First-principles data

## ordered WS1.25Se0.75 (Pm), 45% unlike-species pairs, Pm ordering
PET-OMat-S (machine-learned potential) results
remark: doubtful: it includes the strain energy of another functional's geometry
total energy with respect to the Pm configuration with 35% unlike-atom pairs: -6.020 meV/atom

## Ag3In3SnSb (Pm)
r²SCAN results
enthalpy of formation: 0.05 eV/atom

## FeCo2Ni (P4/mmm), ε_biax = +0.5% in the (100) plane
EAM (force field) results
average volume per atom: 11.2 Å^3/atom

## TiMoPt4 (F-43m)
PBE results
density of states N(E) averaged over approximately E_F ± 0.2 eV: 0.982 states/eV per atom
spin polarization near the Fermi level: -14.86 %
maximum atom-resolved spin moment: 0.821 Bohr magnetons

## niccolite (nickel arsenide), -3% biaxial strain parallel to (0001), zero out-of-plane strain
PBEsol results
remark: without LO-TO splitting
highest optical phonon frequency at Γ: 307 cm⁻¹

## YScSi2O7 (C2)
PBEsol results
unit cell dimension a: 6.694 Å
unit-cell parameter b: 8.669 Å
c lattice constant: 4.703 Å
crystallographic density D_x: 3.753 g/cm³
mean distance to the closest neighbouring atom: 1.736 Å
β angle of the conventional unit cell: 101.6 deg

## theta-Ni2Si (P63/mmc)
r²SCAN results
unit cell dimension a: 3.871 Å
c lattice constant: 4.927 Å
crystallographic density D_x: 7.557 g/cm³
mean distance to the closest neighbouring atom: 2.311 Å
experiment: a = 3.805, c = 4.89 Å (θ (Ni2In type)), density 7.91 g/cm³ (θ, hexagonal, high-temperature)

## ordered NbAs0.5P1.5 (Cm)
PBEsol results
minimum optical phonon frequency ω_min at the Γ point (imaginary modes negative): 156.6 cm⁻¹

## Fe5Pd (P-3m1), same cell size and shape as Fe5Ni
PBEsol results
density of states N(E) averaged over approximately E_F ± 0.2 eV: 1.273 states/eV per atom
spin polarization near the Fermi level: -57.21 %
maximum atom-resolved spin moment: 2.687 Bohr magnetons

## Ga2SeS (P63mc), +0.75% biaxial strain in the (0001) plane
PBE+D3(BJ) results
remark: doubtful
ε_s: 9.6

## boron nitride (Fmm2), +4.5% biaxial strain parallel to (010), zero out-of-plane strain
GW (G0W0 from PBE) results
computed smallest direct gap: 5.736 eV
experiment: BN (hexagonal (layered), P63/mmc): smallest direct gap 6.42 eV (film, 300 K, photocurrent excitation spectroscopy)

## Ag5In4Sn (Cm), +1% biaxial strain in the (010) plane
r²SCAN results
density of states N(E) averaged over approximately E_F ± 0.2 eV: 0.315 states/eV per atom
average in-plane stress (tensile positive): 0.790 GPa

## Li2IrIn (F-43m), under 5 GPa
PBE results
average volume per atom: 15.1 Å^3/atom
experiment: Li2IrIn (Fm-3m) at ambient pressure: volume 17.01 Å³/atom (diffraction)

## LaYFe2O6 (P4/mmm)
optB88-vdW results
computed E_gap: 0.00 eV

## TiMo2 (Fmmm), +1.5% biaxial strain parallel to (010), zero out-of-plane strain
MACE-MPA-0 (machine-learned potential) results
elastic strain energy: 10.35 meV/atom
average in-plane stress (tensile positive): 6.681 GPa

## LaCuSTe (P21/c), +1.5% biaxial strain in the (010) plane, other dimensions held
mBJ results
computed E_gap: 0.91 eV